{"compound": "orthorhombic SrO₄Cl₂", "space_group": "Ccce", "measured": "volume = 16.28 Å³/atom (293 K, diffraction)", "method": "vdW-DF-cx", "remark": "doubtful: it relaxed to a cell whose proportions differ from the given one's by over 8%", "volume [Å³ per atom]": 15.5}